Within DFT (LDA), ordered Cd0.5Zn0.5SnO3 in R3 (+1.5% biaxial strain in the (10-10) plane) is found to have a lattice parameter c of 14.43 angstrom, a density ρ of 7.056 g/cc, a mean nearest-neighbor separation of 2.050 angstrom, a d_min(O–first shell) of 2.025 angstrom, a longest O bond length in the first coordination shell of 2.325 angstrom and a (10-10) out-of-plane strain of -1.323 %.
Measurements on unstrained CuCl (cubic, F-43m) find a density of 4.14 g/cm³ (298 K). Measurements on unstrained CuCl (wurtzite, P63mc) find a = 3.91, c = 6.42 Å (high-temperature phase). Within DFT-PBE, wurtzite copper monochloride (-2% uniaxial strain along [11-20]) is found to have a lattice parameter c of 6.355 angstrom, a density ρ of 4.136 g/cc, a mean nearest-neighbor separation of 2.324 angstrom, a d_min(Cu–first shell) of 2.324 angstrom, a longest Cu bond length in the first coordination shell of 2.359 angstrom and an average strain perpendicular to the loading direction of 0.750 %.
MgTaNbO6 in P-421m (-1.5% biaxial strain in the (100) plane) was studied in DFT-PBEsol, where its lattice parameter c equals 9.028 angstrom, its density ρ equals 6.477 g/cc, its mean nearest-neighbor separation equals 1.979 angstrom, its d_min(Mg–first shell) equals 2.075 angstrom, its longest Mg bond length in the first coordination shell equals 2.081 angstrom and its (100) out-of-plane strain equals 1.717 %.
Within DFT-PBEsol, ordered W0.75Mo0.25O3 in I4mm (+1.5% biaxial strain in the (100) plane) is found to have a lattice parameter c of 7.995 angstrom, a density ρ of 6.082 g/cc, a mean nearest-neighbor separation of 1.830 angstrom, a d_min(Mo–first shell) of 1.730 angstrom, a longest Mo bond length in the first coordination shell of 1.927 angstrom and a (100) out-of-plane strain of -0.221 %.
Within DFT-r2SCAN, ScPb2SbO6 in P4/mmm (+3.6% biaxial strain in the (100) plane) is found to have a lattice parameter c of 4.219 angstrom, a density ρ of 8.035 g/cc, a mean nearest-neighbor separation of 2.168 angstrom, a d_min(Sc–first shell) of 2.110 angstrom, a longest Sc bond length in the first coordination shell of 2.123 angstrom and a (100) out-of-plane strain of -2.542 %.
Rb4HCl3 in P4/mmm (-0.5% biaxial strain in the (100) plane) was studied in DFT-PBEsol, where its lattice parameter c equals 12.76 angstrom, its density ρ equals 2.805 g/cc, its mean nearest-neighbor separation equals 3.140 angstrom, its d_min(H–first shell) equals 3.064 angstrom, its longest H bond length in the first coordination shell equals 3.228 angstrom and its (100) out-of-plane strain equals 0.400 %.
ordered Sn0.5Ge0.5Te in R-3m (+1% uniaxial strain along [11-20]) was studied in DFT-PBEsol, where its lattice parameter c equals 21.11 angstrom, its density ρ equals 6.510 g/cc, its mean nearest-neighbor separation equals 3.013 angstrom, its d_min(Sn–first shell) equals 3.127 angstrom, its longest Sn bond length in the first coordination shell equals 3.133 angstrom and its average strain perpendicular to the loading direction equals -0.265 %.
W2CuAl5 in P4/mmm (+1.6% uniaxial strain along [100]) was studied in DFT-r2SCAN, where its lattice parameter c equals 8.167 angstrom, its density ρ equals 8.079 g/cc, its mean nearest-neighbor separation equals 2.669 angstrom, its d_min(Cu–first shell) equals 2.669 angstrom, its longest Cu bond length in the first coordination shell equals 2.732 angstrom and its average strain perpendicular to the loading direction equals -0.486 %.
magnesium zirconium trioxide in P4mm was studied in PBE+D3(BJ) (remark: doubtful), where its lattice parameter c equals 4.697 angstrom.
ordered Cd0.5Hg0.5S0.75Se0.25 in P3m1 (+1% biaxial strain in the (10-10) plane) was studied in DFT-PBE, where its lattice parameter c equals 14.05 angstrom, its density ρ equals 6.017 g/cc, its mean nearest-neighbor separation equals 2.600 angstrom, its d_min(Hg–first shell) equals 2.603 angstrom, its longest Hg bond length in the first coordination shell equals 2.724 angstrom and its (10-10) out-of-plane strain equals -1.075 %.
Experiment gives unstrained BaTiO3 (P4mm) a = 3.999, c = 4.04 Å (powder XRD) and a density of 6.017 g/cm³ (theoretical (fully dense) density). tetragonal perovskite barium metatitanate (+1.5% biaxial strain in the (100) plane) was studied in DFT-PBEsol, where its lattice parameter c equals 4.121 angstrom, its density ρ equals 5.954 g/cc, its mean nearest-neighbor separation equals 2.083 angstrom, its d_min(Ti–first shell) equals 1.822 angstrom, its longest Ti bond length in the first coordination shell equals 2.300 angstrom and its (100) out-of-plane strain equals -0.994 %.
ordered Ti2In0.5Al0.5O in P-6m2 (-1.6% biaxial strain in the (10-10) plane) was studied in DFT-PBE, where its lattice parameter c equals 13.98 angstrom, its density ρ equals 5.604 g/cc, its mean nearest-neighbor separation equals 2.297 angstrom, its d_min(In–first shell) equals 2.925 angstrom, its longest In bond length in the first coordination shell equals 3.013 angstrom and its (10-10) out-of-plane strain equals 1.488 %.
Within DFT (LDA), MoFeGa2Ge2 in P-4m2 (+1.6% uniaxial strain along [100]) is found to have a lattice parameter c of 5.751 angstrom, a density ρ of 7.928 g/cc, a mean nearest-neighbor separation of 2.487 angstrom, a d_min(Fe–first shell) of 2.525 angstrom, a longest Fe bond length in the first coordination shell of 2.820 angstrom and an average strain perpendicular to the loading direction of -0.579 %.
Mn3Cu3ZnAl5 in P4mm (+1.6% uniaxial strain along [100]) was studied in DFT-PBEsol, where its lattice parameter c equals 19.54 angstrom, its density ρ equals 6.031 g/cc, its mean nearest-neighbor separation equals 2.554 angstrom, its d_min(Mn–first shell) equals 2.543 angstrom, its longest Mn bond length in the first coordination shell equals 2.819 angstrom and its average strain perpendicular to the loading direction equals -0.606 %.
In the lab, unstrained BN (wurtzite (B4), P63mc) shows a = 2.55, c = 4.215 Å (X-ray powder diffraction). In the lab, unstrained BN (wurtzite, P63mc) shows a density of 3.47 g/cm³ (calculated from X-ray data). Within DFT-PBEsol, w-boron nitride in P63mc (-2% biaxial strain in the (10-10) plane) is found to have a lattice parameter c of 4.121 angstrom, a density ρ of 3.629 g/cc, a mean nearest-neighbor separation of 1.540 angstrom, a d_min(N–first shell) of 1.540 angstrom, a longest N bond length in the first coordination shell of 1.557 angstrom and a (10-10) out-of-plane strain of 0.447 %.
In the lab, unstrained SiC (2H wurtzite, P63mc) shows a density of 3.2 g/cm³ (single crystal, X-ray density, X-ray diffraction). In the lab, unstrained SiC (2H, P63mc) shows a = 3.076, c = 5.058 Å. Within DFT-PBEsol, wurtzite carborundum (-1.2% biaxial strain in the (10-10) plane) is found to have a lattice parameter c of 4.990 angstrom, a density ρ of 3.279 g/cc, a mean nearest-neighbor separation of 1.871 angstrom, a d_min(C–first shell) of 1.871 angstrom, a longest C bond length in the first coordination shell of 1.880 angstrom and a (10-10) out-of-plane strain of 0.413 %.
In the lab, unstrained FeCl3 (BiI3 type, R-3) shows c = 17.38 Å. In the lab, unstrained FeCl3 (molysite, R-3) shows a density of 2.904 g/cm³. molysite (FeCl3) in R-3 (+2% uniaxial strain along [11-20]) was studied in rVV10 (remark: not the ground state), where its lattice parameter c equals 17.15 angstrom, its density ρ equals 2.876 g/cc, its mean nearest-neighbor separation equals 2.402 angstrom, its d_min(Cl–first shell) equals 2.395 angstrom, its longest Cl bond length in the first coordination shell equals 2.440 angstrom and its average strain perpendicular to the loading direction equals -0.526 %.
Cs2LaTa2O8 in P4/mmm (-1.6% uniaxial strain along [100]) was studied in DFT-PBE, where its lattice parameter c equals 15.51 angstrom, its density ρ equals 6.353 g/cc, its mean nearest-neighbor separation equals 2.310 angstrom, its d_min(Cs–first shell) equals 3.239 angstrom, its longest Cs bond length in the first coordination shell equals 3.346 angstrom and its average strain perpendicular to the loading direction equals 0.302 %.
Within DFT-PBEsol, Co4GeSi3 in R3 (-3.6% biaxial strain in the (10-10) plane) is found to have a lattice parameter c of 7.454 angstrom, a density ρ of 7.739 g/cc, a mean nearest-neighbor separation of 2.273 angstrom, a d_min(Si–first shell) of 2.255 angstrom, a longest Si bond length in the first coordination shell of 2.806 angstrom and a (10-10) out-of-plane strain of 3.273 %.
Within PBE+D3(BJ), CdSnO2 in P4mm (remark: doubtful) is found to have a lattice parameter c of 4.345 angstrom.
Within DFT-PBEsol, KLaRu2O6 in P4/mmm (-3% biaxial strain in the (100) plane) is found to have a lattice parameter c of 7.411 angstrom, a density ρ of 6.886 g/cc, a mean nearest-neighbor separation of 2.058 angstrom, a d_min(K–first shell) of 2.785 angstrom, a longest K bond length in the first coordination shell of 2.884 angstrom and a (100) out-of-plane strain of 2.408 %.
PbCdTe2 in P-6m2 (at 4.5 GPa) was studied in rev-vdW-DF2 (remark: doubtful), where its lattice parameter c equals 18.87 angstrom.
Within DFT-r2SCAN, InAlO3 in R3c (remark: doubtful) is found to have a lattice parameter c of 13.32 angstrom.
LaScBiAlO6 in R3 (-2.4% uniaxial strain along [1-100]) was studied in DFT-PBE, where its lattice parameter c equals 13.98 angstrom, its density ρ equals 6.457 g/cc, its mean nearest-neighbor separation equals 2.035 angstrom, its d_min(Sc–first shell) equals 2.081 angstrom, its longest Sc bond length in the first coordination shell equals 2.234 angstrom and its average strain perpendicular to the loading direction equals 0.754 %.